## BaAlSiH (Cm)
HSE06@PBE results
theoretical E_gap: 1.11 eV

## K4HI3 (Pm-3m)
LDA results
remark: doubtful: the cell and its end members may not have kept one structure
mixing enthalpy with respect to Fm-3m KI and Fm-3m KH: 79.19 meV per atom

## NaTl-type LiZn
PBE results
electronic DOS in a window of about ±0.4 eV centered on the Fermi energy: 0.304 states/eV per atom

## BaSrAl8 (Cmmm)
PBEsol results
cell volume per atom: 22.4 Å³/atom

## Si2GeSn (P-4m2), +2% biaxial strain in the (001) plane
PBEsol results
θD from the mean sound velocity: 361.6 K

## β-SrCN2, -0.8% biaxial strain in the (0001) plane
HSE06@PBE results
theoretical direct band gap: 5.471 eV

## TiTaCN (P3m1)
revPBE results
enthalpy of formation: -0.93 eV per atom

## brucite (MgH2O2), -0.5% uniaxial strain along [11-20]
PBE+D3(BJ) results
cell volume per atom: 7.9 Å³/atom
experimental value: unstrained MgH2O2 (P-3m1): volume = 8.15 Å³/atom (diffraction)

## Rh
PBE results
K0: 253 GPa
experimental value: bulk modulus = 280 GPa (fcc, 298 K, annealed)

## TaVN2 (Pmm2)
PBEsol results
electronic DOS in a window of about ±0.2 eV centered on the Fermi energy: 0.097 states/eV per atom
Hill-averaged shear modulus GH: 255.2 GPa
isotropic Young's modulus in the Voigt–Reuss–Hill (VRH) scheme: 615.0 GPa
Hill-averaged Poisson ratio: 0.205
longitudinal wave speed cL in a polycrystal: 7.809 km/s
aggregate shear-wave velocity VS: 4.756 km/s

## SnP3 (R-3m)
WC results
enthalpy of formation: -0.06 eV per atom

## MgZnO2 (R-3m)
PET-OMAD-S (machine-learned potential) results
remark: without LO-TO splitting
maximum zone-center phonon frequency (no LO-TO splitting): 535 1/cm

## AlBN2 (P-4m2)
PBEsol results
K0: 270 GPa

## TiAlN2 (P-4m2)
PBEsol results
K0: 200 GPa

## TiZrN2 (P-6m2), on the lattice of HfZrN2
r2SCAN results
ρ0 × λ (∥ c): 8.621 10⁻¹⁶ Ω m²

## TiTaRu2 (P4/mmm)
PBEsol results
lowest zone-centre optic mode frequency (negative when imaginary): 129.0 1/cm